First-principles data

Q: What does r²SCAN give for a (100) slab of Sc₂InN₃ (Pmmn) (t_film = 9.6 Å)?
A: The electron affinity χ is 3.65 eV.

Task: estimate the r²SCAN result for the (11-20) surface of SnGe3Se3Te (R3m) (8.1 Å film).
Answer: electron affinity χ 4.03 eV

Q: What does HSE06 give for a (112̄0) slab of Ga₃BN₃P (P3m1) (t_film = 6.4 Å)?
A: The electron affinity χ is 3.53 eV.

Q: What does PBEsol give for a (010) slab of CuZnGaSe₃ (Cm) (t_film = 7.9 Å)?
A: The electron affinity χ is 3.90 eV.

Task: estimate the PBEsol result for the (11-20) surface of Cd4ZnSeTe4 (R3m) (4.5 Å film).
Answer: electron affinity χ 3.46 eV

Q: What does PBEsol give for a (010) slab of lead sulphide (PbS) (P2₁/m) (t_film = 6.0 Å)?
A: The electron affinity χ is 4.12 eV.
When PbS (Fm-3m) is measured, the electron affinity is 4.6 eV (300 K).

Q: What does PBEsol+SOC give for a (111) slab of dicesium uranium hexabromide (Cs₂UBr₆) (Fm3̄m) (t_film = 19.1 Å)?
A: The electron affinity χ is 4.00 eV.

Q: What does rSCAN give for a (001) slab of KHgSe (C2/m) (t_film = 7.2 Å)?
A: The electron affinity χ is 2.39 eV.

Q: What does rVV10 give for a 2D form of PdSe₆I₂ (P1̄) (N = 4 layers)?
A: The electron affinity χ is 4.96 eV.

Q: What does LDA give for a (112̄0) slab of ordered In₀.₅Al₀.₅As₀.₂₅Sb₀.₇₅ (P3m1) (t_film = 4.4 Å)?
A: The electron affinity χ is 3.73 eV.

Task: estimate the BLYP+D3 result for a (112̄0) slab of RbTlS (P3m1) (t_film = 10.7 Å).
Answer: electron affinity χ 1.59 eV

Task: estimate the HSE06 result for the (100) surface of MgZn2S2Se (Imm2) (7.8 Å film).
Answer: electron affinity χ 3.18 eV

Q: What does r²SCAN give for the (11-20) surface of Sc2Te3 (R-3) (10.6 Å film)?
A: The electron affinity χ is 4.89 eV.

Q: What does HISS give for a 2D form of VSnS₄ (Pmn2₁) (1 ML) (remark: doubtful: this k-mesh is coarse for a metal)?
A: The electron affinity χ is 6.27 eV.

Task: estimate the rVV10 result for a 2D form of Cu₂SnCl₆ (R3̄) (1 ML).
Answer: electron affinity χ 5.76 eV

Task: estimate the LDA result for the (11-20) surface of KIrS2 (R-3m) (7.4 Å film).
Answer: electron affinity χ 3.37 eV

Q: What does r²SCAN give for a (100) slab of TlCu₃Se₂ (C2/m) (t_film = 13.8 Å)?
A: The electron affinity χ is 3.69 eV.

Task: estimate the HSE06 result for the (100) surface of ScIn2AlN4 (I-4) (9.6 Å film).
Answer: electron affinity χ 4.94 eV

Q: What does vdW-DF-cx give for a (100) slab of KPbF₂Br (Cmcm) (t_film = 5.9 Å)?
A: The electron affinity χ is 2.52 eV.

Q: What does HSE06 give for the (110) surface of Cs2LiFeCl6 (Fm-3m) (10.6 Å film) (remark: not the ground state)?
A: The electron affinity χ is 5.16 eV.

Task: estimate the r2SCAN+D3(BJ) result for a sheet of Sb2SeTe2 (P-1) (2 layers).
Answer: electron affinity χ 4.40 eV

Q: What does r²SCAN give for a (110) slab of zinc dibromide (ZnBr₂) (I4̄2d) (t_film = 8.2 Å)?
A: The electron affinity χ is 3.60 eV.

Task: estimate the AM05 result for a (101) slab of LaZnPO (P4/nmm) (t_film = 10.9 Å).
Answer: electron affinity χ 1.59 eV

Task: estimate the LDA result for the (11-20) surface of ZnO (R3m) (9.7 Å film).
Answer: electron affinity χ 4.52 eV
In the lab, ZnO (P63mc) shows an electron affinity of 4.38 eV ((11-20) face).